| crystal | symmetry | case | functional | calculated band gap [eV] | experimental value |
|---|---|---|---|---|---|
| Tl4Ga4SeSTe6 | Amm2 | - | TASK | 1.5 | - |
| ZnSiCl$_{6}$ | - | atomically thin sheet | DFT (PBEsol) | 3.9 | - |
| rhombohedral GST124 | R3m | atomically thin sheet, 1L | vdW-DF-C09 | 0.4 | - |
| Ru2PtNi | Cm | (010) surface, 4.0 Å film | r2SCAN meta-GGA | 0.0 | - |
| rhombohedral perovskite LAO | - | - | DFT (PBEsol) | 3.9 | band gap = 5.6 eV (perovskite) |
| Li3Cu | Pm-3m | - | DFT (PBEsol) | 0.0 | - |
| Bi3SbSe2Te4 | Pm | sheet, 2 layers | DFT-LDA | 0.4 | - |
| trigonal TiAsCl | P3m1 | atomically thin sheet, 2-layer | HSEsol | 0.8 | - |
| beta-gallium(II) sulfide | P6$_{3}$/mmc | atomically thin sheet, 1L | PBEsol+D3 | 2.5 | GaS (beta-GaS, hexagonal layered, P63/mmc): band gap = 2.44 eV (few layers, 10.3 nm, spectroscopic imaging ellipsometry) |
| alpha-quartz SiO2 | P3221 | - | PBE0@PBE | 8.3 | band gap = 9.0 eV (quartz, approximate) |
| Ga4TeSe3 | Cm | - | r²SCAN+D3(BJ) | 1.1 | - |
| Al4PAs2Sb | Cm | (010) surface, 8.1 Å film | HSE06 hybrid DFT | 1.7 | - |
| trigonal ordered Ga$_{0.75}$Al$_{0.25}$N (11-20) surface | P3m1 | d$_{slab}$ = 4.8 Å | GLLB-SC | 3.3 | Ga0.75Al0.25N (alloy, amorphous): optical gap = 4.1 eV (film, from transmission cutoff near 300 nm, UV-visible transmission) |
| orthorhombic RhNi$_{4}$ | Immm | - | DFT (PBE) | 0.0 | - |
| InSb | - | (110) film, about 11 Å thick, with As for the outermost Sb | PBE0@PBE | 1.6 | - |
| Hg3In | Pmmn | (100) surface, 5.7 Å film | DFT (PBEsol) | 0.0 | - |
| orthorhombic Mg$_{2}$CdZn$_{2}$Te$_{5}$ | Imm2 | - | r2SCAN meta-GGA | 1.9 | - |
| SrBiSbO6 | P312 | - | BLYP+D4 | 1.5 | - |
| calcium diantimonide | - | (010) surface slab, ≈9 Å thick, Ca → Ba substitution at the outermost Ca sites | DFT (PBEsol) | 0.0 | - |
| KF | Fm-3m | (001) surface, 16.3 Å film | HSE06@PBE | 7.1 | bulk KF (Fm-3m): band gap = 10.8 eV |
| orthorhombic germanium monosulfide | - | atomically thin sheet, 1L | revPBE | 1.7 | GeS (Pnma): band gap = 1.6 eV (nanostructure, 60 layers, absorption edge) |
| monoclinic Hf$_{2}$ZrSe$_{5}$Te | Cm | - | DFT-LDA | 0.0 | - |
| rhombohedral tantalum ditelluride | R-3m | atomically thin sheet, 2-layer | DFT-LDA | 0.0 | bulk TaTe2 (C2/m): band gap = 0 eV (metallic, no gap) |
| 4H-zinc sulphide (10-10) surface | P6$_{3}$mc | d$_{slab}$ = 16.7 Å | HSE06@PBE | 3.0 | bulk ZnS (4H, P63mc): band gap = 3.85 eV |